Computed values

## Pt5Co (No. 38)
PET-OMat-S (machine-learned potential) results
volume: 15.1 Å³/atom

## C22H12S4 (No. 2), at 1 GPa
r2SCAN+rVV10 results
volume: 10.1 Å³/atom
lab value: C22H12S4 (P-1) at ambient pressure: volume 10.92 Å³/atom (93 K, diffraction)